compound, space group, measured, theory, result
Al5Sb3Te3, Cm, -, HSE06, calculated least direct gap 1.79 eV
Cu1 In2 Li1 Te4, "I4̄, no. 82", -, HSE06+D3, calculated least direct gap 1.79 eV; calculated band gap with spin-orbit coupling 1.51 eV; density 5.65 g/cm³; energy above competing phases 5 meV/atom
α-niobium oxide phosphate, -, -, HSE06, calculated least direct gap 5.20 eV
CaAl2O4, Cmcm, -, r2SCAN, calculated least direct gap 5.35 eV
Au1 S2 Sc1, "R3̄m, no. 166", -, r2SCAN, calculated least direct gap 2.22 eV
Se2 Sr1 Zn1, "P4̄m2, no. 115", -, HSE06, calculated least direct gap 2.37 eV; calculated band gap with spin-orbit coupling 1.97 eV
kesterite copper magnesium tin sulfide, -, "Cu2MgSnS4 (I-4): band gap 1.55 eV (film, optical absorption)", HSE06, calculated least direct gap 1.54 eV
SrLa3MgAlO8, Amm2, -, HSE06, calculated least direct gap 4.34 eV; calculated band gap with spin-orbit coupling 4.19 eV; density 6.21 g/cm³; energy above competing phases 19 meV/atom
cubic potassium metatantalate, -, "smallest direct gap 4.35 eV (single crystal, spectroscopic ellipsometry), band gap 3.6 eV (powder, diffuse reflectance absorption spectroscopy)", HSE06, calculated least direct gap 4.23 eV; calculated band gap with spin-orbit coupling 3.44 eV
Ag1 B1 S1 Se1, "Cc, no. 9", -, HSE06, calculated least direct gap 2.67 eV; calculated band gap with spin-orbit coupling 2.65 eV
Fe1 Mg1 Mn1 O6 Ta1, "R3, no. 146", -, r²SCAN+U, calculated least direct gap 2.06 eV
Ca1 O3, "Aea2, no. 41", -, HSE06, calculated least direct gap 4.79 eV; density 2.99 g/cm³; energy above competing phases 107 meV/atom
Ca4 Mn1 O5, "I4/m, no. 87", -, HSE06, calculated least direct gap 4.38 eV
Ba1 Bi2 O4, "C2/m, no. 12", -, HSE06+D3, calculated least direct gap 3.71 eV; calculated band gap with spin-orbit coupling 3.53 eV; density 8.05 g/cm³; energy above competing phases -11 meV/atom
Li1 Nb2 O5, "Cc, no. 9", -, HSE06, calculated least direct gap 0.99 eV
Bi1 S6 Y3, "P2₁/m, no. 11", -, HSE06, calculated least direct gap 2.65 eV; calculated band gap with spin-orbit coupling 2.03 eV
ordered Ge₀.₁₂₅Si₀.₈₇₅, "P4̄3m, no. 215", -, HSE06, calculated least direct gap 0.96 eV; calculated band gap with spin-orbit coupling 0.93 eV; density 2.73 g/cm³; energy above competing phases 6 meV/atom
Ca₂GeO₄ (dicalcium germanate), "P3̄m1, no. 164", -, HSE06, calculated least direct gap 5.18 eV
Ag2 Cd1 S3 Se1 Sn1, "Cm, no. 8", -, HSE06+D3, calculated least direct gap 1.20 eV; density 5.29 g/cm³; energy above competing phases 27 meV/atom
Ir1 S1 Sb1, "Pca2₁, no. 29", -, HSE06, calculated least direct gap 2.31 eV
Al1 O6 Te1 Y1, "P312, no. 149", -, HSE06, calculated least direct gap 5.78 eV; calculated band gap with spin-orbit coupling 5.50 eV
Mg2 N3 Ta1, "Cmc2₁, no. 36", -, HSE06, calculated least direct gap 4.40 eV; calculated band gap with spin-orbit coupling 4.19 eV; density 5.71 g/cm³; energy above competing phases 60 meV/atom
ordered Mg₀.₈Cd₀.₂S, "R3m, no. 160", -, HSE06, calculated least direct gap 3.35 eV
O5 Sc2 Sn1, "Amm2, no. 38", -, r2SCAN, calculated least direct gap 3.43 eV